DFT results

DFT-r2SCAN predicts that BeZnTe2 (P-4m2) (under uniaxial strain of -0.75% in the [001] direction) has a volume per atom of 25.5 A^3/atom.
DFT-r2SCAN gives MgBi2O4 (C2/m) a volume per atom of 15.0 A^3/atom.
DFT-PBEsol gives CaMgAgAuCd (C2221) a volume per atom of 22.2 A^3/atom.
DFT-HSE06 gives CsNa2ScCl6 (R3) a volume per atom of 29.1 A^3/atom.
DFT-PBEsol predicts that CaTe2 (I4/mcm) has a volume per atom of 30.0 A^3/atom.
DFT-PBEsol gives NiB4 (R-3m) ((0001)-plane biaxial strain: -2%) a volume per atom of 7.0 A^3/atom.
DFT (LDA) gives NaCaBi (F-43m) a volume per atom of 32.6 A^3/atom.
CHGNet 0.3.0 (machine-learned potential) predicts that CrB-type tantalum monoboride (under uniaxial strain of -0.75% in the [001] direction) has a volume per atom of 11.4 A^3/atom. Measurements on unstrained TaB (Cmcm) find a volume of 11.21 Å³/atom (diffraction).
DFT-PBEsol gives rock-salt zinc oxide (Fm-3m) (under uniaxial strain of +0.75% in the [001] direction) a volume per atom of 9.7 A^3/atom. As measured, unstrained ZnO (P63mc) has a volume of 11.90 Å³/atom (293 K, diffraction).
r²SCAN+rVV10 gives ScNbRu4 (F-43m) a volume per atom of 15.6 A^3/atom.
r²SCAN+SOC predicts that LiCu2BiS4 (I-42m) ((001)-plane biaxial strain: -0.75%) has a volume per atom of 20.8 A^3/atom.
DFT-r2SCAN predicts that CsZn4P3 (R-3m) has a volume per atom of 21.4 A^3/atom. Experiment gives CsZn4P3 (P4/mmm) a volume of 21.56 Å³/atom (200 K, diffraction).